Calculated properties

* WMo [No. 129]: MS2 electronic DOS in a window of about ±0.2 eV centered on the Fermi energy 0.497 states/eV per atom
* CdMgS2 [R3m]: GGA-PBEsol B0 60 GPa
* MgHgSe2 [P-4m2]: PET-MAD-S 1.6 (machine-learned potential) G_VRH 15.56 GPa, polycrystalline Young's modulus (Hill) 41.99 GPa, elastic constant C11 72.46 GPa, elastic constant C12 28.78 GPa, elastic constant C13 40.26 GPa, elastic constant C33 54.92 GPa
* zinc-blende gallium phosphide [No. 216]: LAK hole effective mass (harmonic mean over directions) 0.249 m_0; vs observed: hole mass = 0.5 m_e (298 K)
* hcp titanium, -1.6% isotropic strain within the (0001) plane: PET-MAD-S 1.6 (machine-learned potential) V/N 17.1 Å³ per atom; vs observed: unstrained Ti (P63/mmc): volume = 17.66 Å³/atom (diffraction)
* YGaN2 [No. 115]: HSE06@PBE calculated smallest valence-to-conduction band gap at the same k-point 2.963 eV
* Sc2AlN3 [No. 164]: GGA-PBEsol (remark: without LO-TO splitting) highest-frequency Γ mode without LO–TO splitting 698 cm⁻¹
* TaNb [Pm-3m]: GGA-PBE aggregate shear-wave velocity VS 1.991 km s⁻¹, Debye temperature from elastic constants 254.3 K; vs observed: TaNb (alloy, Im-3m): Debye temperature = 239 K (calorimetric, T³ term of normal-state heat capacity)
* zinc silicon nitride (ZnSiN2) [No. 166], -2% isotropic strain within the (11-20) plane: GGA-PBEsol vL (polycrystal) 8.970 km s⁻¹, aggregate shear-wave velocity VS 4.973 km s⁻¹, Debye temperature from elastic constants 815.5 K
* rhombohedral sodium azide: PET-OMAD-S (machine-learned potential) lowest q = 0 optical phonon frequency ν_opt (minus sign if imaginary) 118.0 cm⁻¹
* rock-salt barium sulfide [No. 225], -0.75% isotropic strain within the (111) plane: r²SCAN hole effective mass (harmonic mean over directions) 0.620 m_0, ΔE vs. the undeformed cell 0.956 meV atom⁻¹, direction-averaged in-plane stress σip (positive for tension) -0.548 GPa
* zinc-blende gallium arsenide, [110], [001] shear strain component = +2.25%: mBJ+SOC electron effective mass m* 0.08 m_0; vs observed: unstrained GaAs (zinc blende, F-43m): electron mass = 0.067 m_e (0 K)
* gold (Au) [No. 225]: SevenNet-l3i5 (machine-learned potential) B0 139 GPa; vs observed: bulk modulus = 173.2 GPa (298 K, isothermal)
* TaW [No. 129], superlattice period 4 + 4: WC electronic DOS in a window of about ±0.4 eV centered on the Fermi energy 0.654 states/eV per atom
* fcc silver: r²SCAN V/N 17.3 Å³ per atom; vs observed: volume = 16.87 Å³/atom (diffraction)
* c-boron nitride, +1.2% axial strain in the [110] direction: GGA-PBEsol V/N 5.9 Å³ per atom; vs observed: unstrained BN (F-43m): volume = 5.91 Å³/atom (diffraction)